First-principles data

GGA-PBEsol predicts that IrRh2Co3 [Cm] (+2.25% shear strain between [010] and [001]) has a mean NN distance of 2.514 Å, a minimum first-shell distance around Ir of 2.512 Å and a maximum distance from Ir to its first-shell neighbors of 2.665 Å.

SCAN predicts that In2GaP3 [I-4m2, #119] has a cell volume per atom of 23.7 Å³/atom.

GGA-PBEsol predicts that CsKF2 [P4/mmm, #123] (remark: doubtful) has a directional harmonic mean hole mass ⟨1/m_h*⟩⁻¹ of 1.494 m_e.

r²SCAN+D4 predicts that α-LiAlO2 [R-3m, #166] (+2% biaxial strain parallel to (0001)) (remark: doubtful) has a lowest zone-centre optic mode frequency (negative when imaginary) of 257.9 cm⁻¹.

GGA-PBEsol gives Pb2HfTiO6 [P4/mmm, #123] (at 15 GPa) a cell length a of 3.941 Å, a c of 7.805 Å, a density of 10.09 g/cm3, a mean NN distance of 2.091 Å, a minimum first-shell distance around O of 1.873 Å and a maximum distance from O to its first-shell neighbors of 2.029 Å.

MACE-MPA-0 (machine-learned potential) gives HfMoN2 [P-6, #174] (uniaxial strain ε = +3% along [0001]) a cell volume per atom of 12.0 Å³/atom.

GGA-PBE gives Sr2MoTiO6 [P4/mmm, #123] (remark: doubtful: it includes the strain energy of another functional's geometry) a ΔH_f of -2.75 eV atom⁻¹.

GGA-PBEsol gives Co2NiAl6 [P-3m1, #164] (keeping the Co2NiSi6 lattice) an average DOS within approximately ±0.2 eV of the Fermi level of 0.502 states/eV per atom.

PBEsol+D3(BJ) gives wurtzite CdSe [P63mc, #186] (uniaxial strain ε = -0.5% along [0001]) a lowest zone-centre optic mode frequency (negative when imaginary) of 23.96 cm⁻¹.

GGA-PBE gives TiSi2 [Fm-3m, #225] (remark: without LO-TO splitting) a highest-frequency Γ mode without LO–TO splitting of 294 cm⁻¹.

HSE06 hybrid DFT predicts that a sheet of Sn3S2Se4 (remark: doubtful) has a conduction band minimum below the vacuum level of 5.06 eV.

GGA-PBE gives V2CoNiSi8 [R3m, #160] a density of 4.361 g/cm3, a mean NN distance of 2.356 Å, a cell length a of 3.650 Å, a c of 43.98 Å and an average nearest-neighbor distance at the 8-coordinate V site of 2.560 Å.

PBE0 gives LiAgCl2 [P3m1] a computed electronic band gap of 4.07 eV.

vdW-DF gives Mg2HgS2Se [P3m1, #156] a cell volume per atom of 26.7 Å³/atom.

r2SCAN meta-GGA predicts that tetragonal BaCu2S2 (uniaxial strain ε = +2% along [100]) has a lowest zone-centre optic mode frequency (negative when imaginary) of 61.30 cm⁻¹.

GGA-PBEsol predicts that YSc4AlN6 [P4mm, #99] (-1% biaxial strain parallel to (001)) has a computed electronic band gap of 0.00 eV.

PBE0@PBE gives W2S3Se [P-3m1, #164] (+1.2% biaxial strain parallel to (0001)) a computed electronic band gap of 1.75 eV.

GGA-PBEsol gives Ru2B3 [P63/mmc, #194] a cell length a of 2.892 Å, a c of 12.75 Å, a density of 8.439 g/cm3, a mean NN distance of 2.044 Å, a minimum first-shell distance around B of 1.845 Å and a maximum distance from B to its first-shell neighbors of 2.180 Å. Measurements on it find a = 2.904, c = 12.812 Å (W2B5 type, arc-melted, X-ray powder diffraction) and a density of 8.32 g/cm³ (hexagonal, theoretical density from lattice).

rev-vdW-DF2 predicts that Pb2CaI6 [P3m1, #156] has a conduction-band effective mass of 0.34 m_e.

rev-vdW-DF2 gives FeSbTe4 [P2/m] an average DOS within approximately ±0.2 eV of the Fermi level of 0.575 states/eV per atom.

PET-OMat-S (machine-learned potential) gives Pt4GeSi3 [R3m, #160] a cell volume per atom of 15.6 Å³/atom.

GGA-PBEsol predicts that VW [Cmmm] (-1% biaxial strain in the (001) plane) has a N(E_F) of 0.877 states/eV per atom, a Fermi-surface average of v_F of 5.118 10⁵ m/s, a total energy per atom referenced to zero strain of 3.449 meV per atom and an average in-plane stress (tensile positive) of -3.963 GPa.

GW (G₀W₀@PBE) predicts that InGaAl2O6 [R3, #146] has a computed electronic band gap of 4.99 eV.

non-SCC DFTB (tight binding) predicts that 4H-SiC [P63mc, #186] (initial space group P63mc) has a cell volume per atom of 10.5 Å³/atom. When SiC (R3m) is measured, the volume is 10.33 Å³/atom (diffraction).